First-principles data

## Al3B5N4P4 [Cm], -3% uniaxial strain along [100]
PBE+D3(BJ) results
unit cell dimension a: 12.01 Å
b lattice parameter: 2.809 Å
length of lattice vector c: 11.19 Å
theoretical density: 2.856 g/cm³
average nearest-neighbor distance ⟨d$_{NN}$⟩: 1.708 Å
minimum first-shell distance around Al: 1.862 Å

## Al$_3$B$_3$N$_5$P [P3m1]
HSE06 hybrid DFT results
remark: doubtful: the cell's symmetry or starting geometry may have kept it from a lower structure
computed E$_g$: 1.62 eV

## Cs$_2$Ge$_2$Br$_3$I$_3$ [Cm], biaxial ε$_∥$ = -1.2%, (001) plane
GGA-PBEsol results
longest center-to-vertex distance in the I coordination polyhedron: 2.852 Å
lattice strain perpendicular to the (001) planes: 0.368 %

## SnInCu [I4mm]
rev-vdW-DF2 results
formation energy per atom: 0.10 eV per atom

## Cr2OSe [P-4m2], spins ferromagnetic
DFT-LDA results
remark: doubtful
DOS within ~0.4 eV of E$_F$: 0.740 states/eV per atom

## Bi$_4$CdZnO$_{12}$ [Pm]
GGA-PBE results
minimum first-shell distance around Zn: 2.092 Å
longest center-to-vertex distance in the Zn coordination polyhedron: 2.238 Å

## InSe [P6$_3$/mmc]
revPBE results
remark: doubtful
avg. Fermi velocity v$_F$: 6.624 10⁵ m/s

## ordered WTe$_{0.5}$Se$_{1.5}$, sheet
GGA-PBE results
average nearest-neighbor distance ⟨d$_{NN}$⟩: 2.577 Å
vertical distance between the top and bottom atoms: 3.565 Å
unit cell dimension a: 3.376 Å
b lattice parameter: 5.836 Å
⟨d$_{NN}$⟩ (Te site, 3-fold coordination): 2.725 Å

## V$_2$CuSe$_4$ [Fd-3m]
DFT-LDA results
remark: not the ground state
formation energy per atom: -0.54 eV per atom

## PbOSe [P213]
GGA-PBE results
remark: doubtful
DOS within ~0.4 eV of E$_F$: 0.393 states/eV per atom

## NiTi$_2$ [Fd-3m], uniaxial strain ε = +2.4% along [001]
GGA-PBEsol results
DOS within ~0.4 eV of E$_F$: 1.467 states/eV per atom
ΔE vs. the undeformed cell: 2.995 meV per atom
applied uniaxial stress (σ > 0 for tension): 2.619 GPa

## Ta$_2$O$_5$ [I4/mmm]
GGA-PBE results
theoretical density: 5.443 g/cm³
average nearest-neighbor distance ⟨d$_{NN}$⟩: 1.922 Å
unit cell dimension a: 5.292 Å
length of lattice vector c: 9.628 Å
⟨d$_{NN}$⟩ (O site, 2-fold coordination): 1.931 Å
experiment: Ta2O5 (rhombic): density = 8.2 g/cm³

## As$_5$SbSe$_4$Te$_5$ [Cm]
MACE-MPA-0 (machine-learned potential) results
formation energy per atom: -0.07 eV per atom

## Sb$_2$FeAlO$_6$ [C2/m]
GGA-PBE results
DOS within ~0.2 eV of E$_F$: 0.297 states/eV per atom
spin polarization near the Fermi level: -62.81 %

## rocksalt VC [Fm-3m]
GGA-PBEsol results
cell volume per atom: 8.7 A^3/atom
experiment: volume = 9.14 Å³/atom (diffraction)

## RbP2BiSe6 [P21]
GGA-PBE results
remark: doubtful
conduction-band effective mass: 1.52 m_e